First-principles data

delafossite PdCoO₂ (space group R3̄m) (-1.2% equibiaxial strain in (0001)) was studied in DFT-PBEsol (remark: without LO-TO splitting), where its top optical phonon equals 688 cm⁻¹. Experiment gives unstrained PdCoO2 (delafossite, R-3m) a highest zone-centre phonon of 730 cm⁻¹ (single crystal). Within DFT-r2SCAN, trigonal Ga₄AlBP₆ (space group P3m1) is found to have a lattice constant a of 3.762 Å, a lattice constant c of 18.51 Å, a density of 3.679 g/cm³ and a mean distance to the nearest neighbour of 2.260 Å. RbMgBiBr6 (space group P312) was studied in AM05 (remark: doubtful: it relaxed to a cell whose proportions differ from the given one's by over 8%), where its volume equals 36.2 Å³ per atom. Within SOGGA, rhombohedral Hg₅SSeTe₃ (space group R3m) (ε_[0001] = +1%, uniaxial) is found to have an energy relative to the unstrained cell of 0.545 meV/atom and a uniaxial stress, positive in tension of 0.574 GPa.